- ordered Cd0.5Zn0.5S (#156), (11-20) surface, 7.9 Å film: PBE0@PBE ionisation energy 7.25 eV
- Al2O3 (#160): rigid-ion Morse (force field) V/N 8.8 Å^3/atom; vs lab value: Al2O3 (R-3c): volume 8.47 Å³/atom (300 K, diffraction)
- TaWO4 (#65), (0 1 0) surface, 14.1 Å film: DFT-r2SCAN specific surface energy 1.45 J/m2
- ThNiIn (#189), (10-10) surface, 18.8 Å film: DFT-r2SCAN N(E) within ~0.2 eV of E_F 0.616 states/eV per atom
- monoclinic NaOH (P21/m), (010) surface, 8.4 Å film: DFT-PBEsol calculated E_g (direct) 2.774 eV
- W2Mo2Se3STe4, sheet: DFT-PBE (remark: doubtful) ionisation energy 5.52 eV
- HfTiMo2Si4 (#12), (1 0 0) surface, 6.3 Å film: PET-OMAD-S (machine-learned potential) specific surface energy 2.46 J/m2
- CdHfO3 (#161): SevenNet-l3i5 (machine-learned potential) formation energy per atom -2.53 eV per atom
- ordered Pd2Ge0.5Si0.5 (#174), point defect As(Ge) (site 3 of 3), 1 in 6: DFT-PBEsol (remark: doubtful: it includes the strain energy of another functional's geometry) substitutional energy 0.42 eV
- PtAl2 (#139), point defect Ag(Pt), under +1% of biaxial strain in the (001) plane, 1 in 8: PET-OMat-S (machine-learned potential) substitutional energy 2.48 eV
- K2TaNbO6 (Pm): BLYP calculated maximum gap around the Fermi energy 1.766 eV, calculated energy gap between occupied and unoccupied states 1.766 eV; vs lab value: KTa0.5Nb0.5O3 (alloy): band gap 3.6 eV
- BiSb3Se3Te3 (#8), sheet, 1 layer: HSE06@PBE (remark: doubtful) conduction band minimum below the vacuum level 4.48 eV
- half-Heusler ScAuSn (#216), (1 1 0) surface, 6.8 Å film: DFT-PBEsol specific surface energy 1.45 J/m2
- β-Ga2O3, (0 0 1) surface, 5.7 Å film: DFT-PBE mean nearest-neighbour distance 1.853 Å, z_max − z_min of the slab's atomic positions 4.656 Å, shortest interatomic distance 1.819 Å
- Zn2HfSnO6 (#146), point defect Sn(Zn)⁰ (site 2 of 2), 40-atom cell: HSE06@PBE calculated energy gap between occupied and unoccupied states 2.270 eV
- PtSSe (#11), sheet, 2 layers: PBE+D3(BJ) cleavage energy 0.64 J/m2